Simulation summary

rocksalt HgO [Fm-3m], initially in the B1 phase; HSE06; calculated band gap 0.0 eV [experimental value: HgO (montroydite, Pnma): band gap 1.9 eV]
WSeBr2I2 [P1]; M05-2X; calculated band gap 3.9 eV
Co4Au5 intermetallic [I4/mmm], spin-paired calculation; SCAN+rVV10; calculated band gap 0.0 eV
Pb5MgSe3Te3 [P3m1], -3% biaxial strain in the (11-20) plane; HSE06; calculated band gap 0.6 eV
C5FeO5 [C2/c], +2% biaxial strain parallel to (001), zero out-of-plane strain; evGW0@r2SCAN; calculated band gap 6.9 eV
AlLaTeSe [Pm], uniaxially strained by -1.5% along [010]; r2SCAN; calculated band gap 0.5 eV
Ba2AgCd4Al3 intermetallic [P-4m2]; LDA; calculated band gap 0.0 eV
scheelite-type VYO4; HSE06; calculated band gap 4.5 eV [experimental value: VYO4 (zircon, I41/amd): band gap 3.8 eV (single crystal, optical absorption and reflectance)]
Ir4ZnGa3 intermetallic [R-3m]; HSE06; calculated band gap 0.0 eV
CuGaF4 (copper gallium fluoride) [P-43m], pressurized to 4 GPa; AM05; calculated band gap 0.0 eV
FeNiF6 (iron nickel fluoride) [R-3], pressurized to 8 GPa; PBEsol; calculated band gap 0.0 eV
CaTa2O6 (calcium tantalum oxide) [P4/mmm]; PBEsol; calculated band gap 2.0 eV [experimental value: CaTa2O6 (phase not stated): band gap 4.0 eV]
Au2GaSe3 [Cc], on the lattice of Au2GaTe3; HSE06; calculated band gap 0.0 eV
ZnSc2SnN4 (zinc scandium tin nitride) [Pm], lattice fixed to that of ZnGa2SnN4; HSEsol; calculated band gap 2.4 eV
RhRu6Pt [P-6m2]; PBEsol; calculated band gap 0.0 eV
C14H4F6N4 [P-1]; HSE06+D3(BJ); calculated band gap 3.4 eV